DFT results

[PBE] trinickel aluminide (space group Fm-3m, no. 225), at the lattice parameters of Ni3Sn (remark: without LO-TO splitting): highest phonon wavenumber at q = 0 (without LO–TO splitting) = 239 cm^-1
[LDA] Al2Cu (space group P-3m1, no. 164) (remark: without LO-TO splitting): highest phonon wavenumber at q = 0 (without LO–TO splitting) = 350 cm^-1
[PBEsol] cubic SrTiO3 (space group Pm-3m), at 10 GPa (remark: without LO-TO splitting): highest phonon wavenumber at q = 0 (without LO–TO splitting) = 593 cm^-1; vs expt.: SrTiO3 (cubic perovskite, Pm-3m) at ambient pressure: highest zone-centre phonon 546 cm⁻¹ (earlier experimental reports)
[r2SCAN] NiV2 (space group Fm-3m) (remark: without LO-TO splitting): highest phonon wavenumber at q = 0 (without LO–TO splitting) = 236 cm^-1
[PBEsol] Br2Cs2F4Zr (space group P4/mmm, no. 123) (remark: without LO-TO splitting): highest phonon wavenumber at q = 0 (without LO–TO splitting) = 578 cm^-1
[PBEsol] lead(II) selenide, 2D sheet, uniaxial strain of -1% in the sheet plane, transverse to the shortest primitive vector (remark: without LO-TO splitting): highest phonon wavenumber at q = 0 (without LO–TO splitting) = 170 cm^-1
[PET-OMAD-S (machine-learned potential)] CdHgSSe (space group P3m1, no. 156), (0001) plane strained biaxially by -1% (remark: without LO-TO splitting): highest phonon wavenumber at q = 0 (without LO–TO splitting) = 257 cm^-1
[PBEsol] Ba2O6SnTi (space group Fm-3m, no. 225) (remark: without LO-TO splitting): highest phonon wavenumber at q = 0 (without LO–TO splitting) = 746 cm^-1
[PBE] CuPt-ordered In0.5Ga0.5P (space group R3m, no. 160) (remark: without LO-TO splitting): highest phonon wavenumber at q = 0 (without LO–TO splitting) = 338 cm^-1; vs expt.: In0.5Ga0.5P (alloy, F-43m): highest zone-centre phonon 372 cm⁻¹ (infrared transmission)
[SevenNet-0 (machine-learned potential)] FeMo7 (space group Im-3m, no. 229) (remark: without LO-TO splitting): highest phonon wavenumber at q = 0 (without LO–TO splitting) = 159 cm^-1
[PBEsol] niobium monophosphide (space group I4_1md, no. 109) (remark: without LO-TO splitting): highest phonon wavenumber at q = 0 (without LO–TO splitting) = 391 cm^-1; vs expt.: highest zone-centre phonon 389.2 cm⁻¹ (non-centrosymmetric body-centred tetragonal (NbAs type), single crystal, 300 K, polarized micro-Raman)
[PBE] ZnAl6SiN8 (space group Pm), -1.5% biaxial strain in the (010) plane (remark: without LO-TO splitting): highest phonon wavenumber at q = 0 (without LO–TO splitting) = 867 cm^-1
[rigid-ion Morse (force field)] Li2O5Sn2 (space group Ccc2, no. 37) (remark: without LO-TO splitting): highest phonon wavenumber at q = 0 (without LO–TO splitting) = 878 cm^-1
[PET-OMAD-S (machine-learned potential)] spinel titanium(IV) sulfide, under 6 GPa pressure (remark: without LO-TO splitting): highest phonon wavenumber at q = 0 (without LO–TO splitting) = 394 cm^-1
[PBEsol] C15 Au2Pb, (001) plane strained biaxially by +2% (remark: without LO-TO splitting): highest phonon wavenumber at q = 0 (without LO–TO splitting) = 180 cm^-1
[PBE] chromium(III) bromide, 2D sheet (remark: without LO-TO splitting): highest phonon wavenumber at q = 0 (without LO–TO splitting) = 294 cm^-1
[PBEsol] Ca3In (space group Fm-3m), -0.75% biaxial strain in the (111) plane (remark: without LO-TO splitting): highest phonon wavenumber at q = 0 (without LO–TO splitting) = 189 cm^-1
[r2SCAN] CuAl2-type RhZr2, (001) plane strained biaxially by -1.5% (remark: without LO-TO splitting): highest phonon wavenumber at q = 0 (without LO–TO splitting) = 202 cm^-1
[PBE] CdMg2Se4Zn (space group Pm, no. 6), under uniaxial strain of -1% in the [100] direction (remark: without LO-TO splitting): highest phonon wavenumber at q = 0 (without LO–TO splitting) = 281 cm^-1
[PBEsol] GeO8SiZr2 (space group Cmm2, no. 35) (remark: without LO-TO splitting): highest phonon wavenumber at q = 0 (without LO–TO splitting) = 823 cm^-1
[PBE+D3(BJ)] diarsenic trisulfide (space group C2/m, no. 12) (remark: without LO-TO splitting): highest phonon wavenumber at q = 0 (without LO–TO splitting) = 338 cm^-1
[PBE] AsBGaSb (space group R3m, no. 160) (remark: without LO-TO splitting): highest phonon wavenumber at q = 0 (without LO–TO splitting) = 591 cm^-1
[r2SCAN] rosiaite-type lead metaantimonate, +2.4% (10-10) biaxial strain, out-of-plane dimension fixed (remark: without LO-TO splitting): highest phonon wavenumber at q = 0 (without LO–TO splitting) = 635 cm^-1
[PBEsol] I4Li2Mg (space group P-42m, no. 111) (remark: doubtful; without LO-TO splitting): highest phonon wavenumber at q = 0 (without LO–TO splitting) = 451 cm^-1